When Mg2AlNbO6 in R3 is calculated with RPA@r²SCAN (remark: doubtful: it includes the strain energy of another functional's geometry), the energy of formation is -3.04 eV per atom.
We ran HSE06 on AuCTaTi in R3m, no. 160 (remark: doubtful: it includes the strain energy of another functional's geometry) and found that its energy of formation is -0.65 eV per atom.
When BCu2Se4Tl in I-4, no. 82 is calculated with SevenNet-l3i5+D3(BJ) (machine-learned potential) (remark: without LO-TO splitting), the top optical phonon is 512 cm⁻¹.
We ran PBEsol on CdHgS7Zn5 in R3m, no. 160 (remark: without LO-TO splitting) and found that its top optical phonon is 342 cm⁻¹.
We ran PBEsol on HSE06 bands+SOC on MgO2Zn in P-4m2, no. 115 (-2% strain applied along the [001] axis) and found that its electron mobility at 300 K (mean over directions) is 217.0 cm²/(V s), its electron mobility at 300 K (along the stress) is 211.8 cm²/(V s) and its electron mobility at 300 K (across the stress, on average) is 219.6 cm²/(V s).
When InGaBP3 in P3m1 (-3% uniaxial strain along [0001]) is calculated with r²SCAN+D3(BJ), the energy relative to the unstrained cell is 11.32 meV/atom and the uniaxial stress, positive in tension is -6.261 GPa.
We ran PBEsol on O9Sr3Ti2Zr in P-3m1, no. 164 ((0001) biaxial strain, ε∥ = +2.4%, ε⊥ = 0) and found that its lowest optical phonon at the zone centre (negative if imaginary) is -123.2 cm⁻¹, its mean electronic relative permittivity is 5.696, its long-wavelength refractive index (mean over directions) is 2.387 and its birefringence (extraordinary less ordinary index) is -0.023.
We ran HSE06+BSE on HfO4Zr in I-4m2, no. 119 (-1.5% (001) biaxial strain) and found that its binding energy of the lowest direct exciton is 0.613 eV, its energy of the lowest bright exciton is 5.495 eV and its refractive index at 589 nm with excitons is 2.109.
When Au2MgMn2Sn in Imm2, no. 44 is calculated with AM05 (remark: not the ground state; doubtful: it includes the strain energy of another functional's geometry), the energy of mixing from MgMn4Sn and MgAu4Sn in the F-43m structure is 72.27 meV/atom.
When BaRuNiGe2 in I-4m2 is calculated with SevenNet-0 (machine-learned potential) (remark: doubtful: it relaxed to a cell whose proportions differ from the given one's by over 8%), the volume is 21.2 Å³ per atom.
When MgNb2O6 in C2/m (on the lattice of MgV2O6) is calculated with PBEsol, the computed band gap is 3.85 eV. Experiment gives unstrained MgNb2O6 (Pbcn) an optical gap of 4.2 eV (single crystal, 15 K, optical absorption edge).
We ran optB88-vdW on Ta2W7 in P-3m1, no. 164 and found that its density of states within about 0.2 eV of the Fermi level is 0.366 states/eV per atom.